Q: What does AM05 give for rock-salt EuS?
A: The net moment is 3.5 μB/atom.
Measurements on it find a saturation moment per atom of 3.4 μB (powder, saturation magnetization extrapolated to 0 K).

Task: estimate the r²SCAN+D4 result for CaC2-type KO₂.
Answer: spin moment of O 0.32 μB

Task: estimate the LAK result for HoRh₂ in Fd3̄m.
Answer: energy of formation -0.8 eV/atom

Task: estimate the r²SCAN0 result for Co₂SiTi in Fm3̄m.
Answer: lattice constant a 5.728 Å
Measurements on it find a = 5.743 Å.

Q: What does r²SCAN with spin-orbit coupling give for orthorhombic Br₃CsPb (r2SCAN+rVV10 optimized structure)?
A: The calculated band gap is 1.3 eV.

Q: What does r²SCAN0 give for szomolnokite (FeSO₄·H₂O)?
A: The isotropic shear modulus is 25.8 GPa, the isotropic Young's modulus is 66.6 GPa, the isotropic Poisson's ratio is 0.288, the elastic constant C11 is 131 GPa, the elastic constant C12 is 61.1 GPa and the elastic constant C13 is 35.4 GPa.

Q: What does r²SCAN0 give for Ag₂RbS₄Sb in P3₂21?
A: The volume is 27 Å³/atom.
Experimentally, it has a volume of 26.49 Å³/atom (diffraction).

Task: estimate the r²SCAN+D4 result for dimorphite (As₄S₃).
Answer: lattice constant a 9.191 Å, lattice constant b 7.998 Å and lattice constant c 10.249 Å
Experiment gives it a = 9.12, b = 7.99, c = 10.1 Å (diffraction, on the paper's own axes).